Calculated properties

Mg3O4Ta (Cmmm) / LAK / electronic density of states near the Fermi level (within about 0.2 eV) 0.331 states/eV per atom
Pd2Cu3 (I4/mmm) / BEEF-vdW / electronic density of states near the Fermi level (within about 0.2 eV) 0.288 states/eV per atom
Ni3CuAl3 (R3m) / r²SCAN / electronic density of states near the Fermi level (within about 0.2 eV) 0.858 states/eV per atom
HgPbSSe (R-3m) / AM05 / electronic density of states near the Fermi level (within about 0.2 eV) 0.096 states/eV per atom
AlGa2Ni4Y (R-3m) / MS-PBEl / electronic density of states near the Fermi level (within about 0.2 eV) 0.450 states/eV per atom
Fe5Hf (F-43m), +1% equibiaxial strain in (001) / PBEsol / electronic density of states near the Fermi level (within about 0.2 eV) 0.859 states/eV per atom / spin polarization near the Fermi level -21.85 % / maximum local spin moment 2.788 Bohr magnetons / magnetocrystalline anisotropy per atom (positive favours an easy axis over an easy plane) -0.013 meV atom⁻¹ / MAE density (easy axis if positive) -0.168 MJ/m³ / element-resolved orbital moment for the most magnetic element 0.052 Bohr magnetons
MoNb3W4 (P4/mmm) / r²SCAN / electronic density of states near the Fermi level (within about 0.2 eV) 0.462 states/eV per atom
GeNiTi (P-62m), +0.8% equibiaxial strain in (10-10) / LDA / electronic density of states near the Fermi level (within about 0.2 eV) 0.712 states/eV per atom
HfPd4Pt2Zr (P4/mmm) / PBEsol / electronic density of states near the Fermi level (within about 0.2 eV) 0.246 states/eV per atom
Ru5CoNi (R3m) / PBEsol / electronic density of states near the Fermi level (within about 0.2 eV) 1.218 states/eV per atom / spin polarization near the Fermi level -18.43 % / maximum local spin moment 1.589 Bohr magnetons
InSe (I4/mmm), -1% equibiaxial strain in (110) / r²SCAN / electronic density of states near the Fermi level (within about 0.2 eV) 0.051 states/eV per atom / strain-induced change in total energy 2.318 meV atom⁻¹ / mean in-plane stress σ_∥ (positive = tensile) -1.489 GPa
CuO6Sr2W (C2/m) / PBEsol / electronic density of states near the Fermi level (within about 0.2 eV) 0.142 states/eV per atom / spin polarization near the Fermi level -40.27 % / maximum local spin moment 0.597 Bohr magnetons; vs measured: CuO6Sr2W (I4/m): ordered moment 0.57 μB (for Cu, at 3 K, by neutron diffraction, on a powder)
As2Rb2SSc2 (I4/mmm) / LAK / electronic density of states near the Fermi level (within about 0.2 eV) 0.221 states/eV per atom
CSe2 (P63/mmc) / rVV10 / electronic density of states near the Fermi level (within about 0.2 eV) 0.653 states/eV per atom / ΔE (vs. Cmce phase) 909.1 meV atom⁻¹
B4Ni2Ta (Immm) / LDA / electronic density of states near the Fermi level (within about 0.2 eV) 0.390 states/eV per atom
Pt2S2Se4Zr (P-3m1) / TPSS / electronic density of states near the Fermi level (within about 0.2 eV) 0.138 states/eV per atom
V2Ru3 (I4/mmm) / LDA / electronic density of states near the Fermi level (within about 0.2 eV) 0.860 states/eV per atom
Pt2SSeSnTe4 (Cm), shear strain of +3% between the [001] and [010] directions / HISS / electronic density of states near the Fermi level (within about 0.2 eV) 0.073 states/eV per atom
In6Ag2Ga (P-3m1), on the lattice of Mg6Ag2Ga / revTPSS / electronic density of states near the Fermi level (within about 0.2 eV) 0.338 states/eV per atom
AsNb3P3Ta (Cm), at p = 20 GPa / rSCAN / electronic density of states near the Fermi level (within about 0.2 eV) 0.114 states/eV per atom
SnSe (Pm-3m), on the lattice of SnTe / HSE06 / electronic density of states near the Fermi level (within about 0.2 eV) 0.247 states/eV per atom / average Fermi velocity 5.612 10⁵ m/s
CdSe (Fm-3m) / r2SCAN+D3(BJ) / electronic density of states near the Fermi level (within about 0.2 eV) 0.182 states/eV per atom / average Fermi velocity 3.111 10⁵ m/s / Hill shear modulus 35.59 GPa / Young's modulus E in the Hill approximation 92.12 GPa / E − E(NiAs-type) -34.31 meV atom⁻¹ / ν (Hill average) 0.294; vs measured: CdSe (P63mc): shear modulus 15 GPa (polycrystal, 298 K), Young's modulus 42 GPa, Poisson's ratio 0.37
Ba4Ni (Fdd2), +2% biaxial strain in the (001) plane, other dimensions held / PBEsol / electronic density of states near the Fermi level (within about 0.2 eV) 0.862 states/eV per atom / strain-induced change in total energy 3.227 meV atom⁻¹ / mean in-plane stress σ_∥ (positive = tensile) 0.564 GPa
CoMn3 (P4/nmm) / optB88-vdW (remark: doubtful) / electronic density of states near the Fermi level (within about 0.2 eV) 1.408 states/eV per atom / maximum local spin moment 0.558 Bohr magnetons